DFT results

[DFT-HSE06] Hf3Au5 in P4/mmm, (110)-oriented surface, 12.4-Å-thick slab: D(E) averaged from about 0.2 eV below to about 0.2 eV above EF = 0.350 states/eV per atom
[DFT-HSE06] chalcopyrite copper aluminum telluride: length of lattice vector a = 6.070 Å, length of lattice vector c = 12.01 Å, density = 5.189 g/cm3, mean nearest-neighbor separation = 2.613 Å, average bond length from Cu to its 4 closest atoms = 2.606 Å [measured: a = 5.967, c = 11.8 Å, density 5.5 g/cm³ (chalcopyrite)]
[DFT-r2SCAN] Ca6Sn2NF in Fm-3m, neutral Ca monovacancy, supercell size: 30 atoms: computed maximum gap around the Fermi energy = 0.338 eV, computed HOMO-LUMO energy gap ΔEHL = 0.000 eV
[WC] V4AgGaC2 in P-6m2, (11-20) surface, 5.8 Å film: WF = 3.62 eV